Calculated properties

r²SCAN + SOC gives AgC3O4N [Pbca] a band gap Eg including spin-orbit coupling (r2SCAN) of 1.30 eV.
r²SCAN + SOC predicts that Na3WO3N [Pmn21] has a band gap Eg including spin-orbit coupling (r2SCAN) of 3.80 eV.
r²SCAN + SOC gives NaLiZnS2 [P3m1] a band gap Eg including spin-orbit coupling (r2SCAN) of 2.45 eV. When NaLiZnS2 (alloy, P-3m1) is measured, the band gap is 3.41 eV (UV-Vis transmission).
r²SCAN + SOC predicts that Ba2CaF6 [Immm] has a band gap Eg including spin-orbit coupling (r2SCAN) of 7.28 eV.
r²SCAN + SOC predicts that type-IV clathrate Si [P6/mmm] has a band gap Eg including spin-orbit coupling (r2SCAN) of 1.21 eV. As measured, Si (Fd-3m) has a band gap of 1.14 eV (undoped).
r²SCAN + SOC gives KSn2Br5 [I4/mcm] a band gap Eg including spin-orbit coupling (r2SCAN) of 2.46 eV.
r²SCAN + SOC gives RbBrO3 [R3m] a band gap Eg including spin-orbit coupling (r2SCAN) of 4.31 eV.
r²SCAN + SOC predicts that Ca2CdSb2 [Pnma] has a band gap Eg including spin-orbit coupling (r2SCAN) of 0.47 eV.
r²SCAN + SOC gives Na2ScReO6 [R-3] a band gap Eg including spin-orbit coupling (r2SCAN) of 1.92 eV.
r²SCAN + SOC predicts that C22H24N2O18 [P-1] has a band gap Eg including spin-orbit coupling (r2SCAN) of 3.26 eV.
r²SCAN + SOC predicts that TiS2Cl2 [C2/m] has a band gap Eg including spin-orbit coupling (r2SCAN) of 1.08 eV.
r²SCAN + SOC gives CaLaAsS [R3m] a band gap Eg including spin-orbit coupling (r2SCAN) of 0.86 eV.
r²SCAN + SOC predicts that ZnPd(NH3)4(C2O4)2·4H2O [I222] has a band gap Eg including spin-orbit coupling (r2SCAN) of 3.53 eV.
r²SCAN + SOC predicts that AuIn2S3Cl [R-3m] has a band gap Eg including spin-orbit coupling (r2SCAN) of 0.48 eV.
r²SCAN + SOC predicts that C32H30N4O10 [P-1] has a band gap Eg including spin-orbit coupling (r2SCAN) of 3.04 eV.
r²SCAN + SOC predicts that Rb2NpNb3O12 [R-3m] has a band gap Eg including spin-orbit coupling (r2SCAN) of 0.81 eV.
r²SCAN + SOC gives C16H14O5 [P-1] a band gap Eg including spin-orbit coupling (r2SCAN) of 1.83 eV.
r²SCAN + SOC predicts that C12H12N6O2 [P21/c] has a band gap Eg including spin-orbit coupling (r2SCAN) of 3.04 eV.
r²SCAN + SOC gives LuInO3 [P63cm] a band gap Eg including spin-orbit coupling (r2SCAN) of 2.21 eV.
r²SCAN + SOC gives C4H12Br4PtS2 [P21/c] a band gap Eg including spin-orbit coupling (r2SCAN) of 1.90 eV.
r²SCAN + SOC gives BiRhO3 [C2/m] a band gap Eg including spin-orbit coupling (r2SCAN) of 0.47 eV. When BiRhO3 (Pnma) is measured, the band gap is 1.3 eV (powder, diffuse reflectance).
r²SCAN + SOC gives Pb2Cd3(SeO3)4I2 [P2/c] a band gap Eg including spin-orbit coupling (r2SCAN) of 3.00 eV.
r²SCAN + SOC predicts that NaCuO [I4/mmm] has a band gap Eg including spin-orbit coupling (r2SCAN) of 1.65 eV.
r²SCAN + SOC gives Tl2Ag2ZrS4 [C2/m] a band gap Eg including spin-orbit coupling (r2SCAN) of 1.01 eV.